Benchmark for USb2 (P4/nmm)

### Lattice constant a
| source | value | notes |
|---|---|---|
| PBEsol | 4.254 Å | calculated |
| experiment | 4.27 Å | anti-Cu2Sb type, single crystal |
| experiment | 4.272 Å | X-ray powder diffraction |
| experiment | 4.281 Å | Cu2Sb type |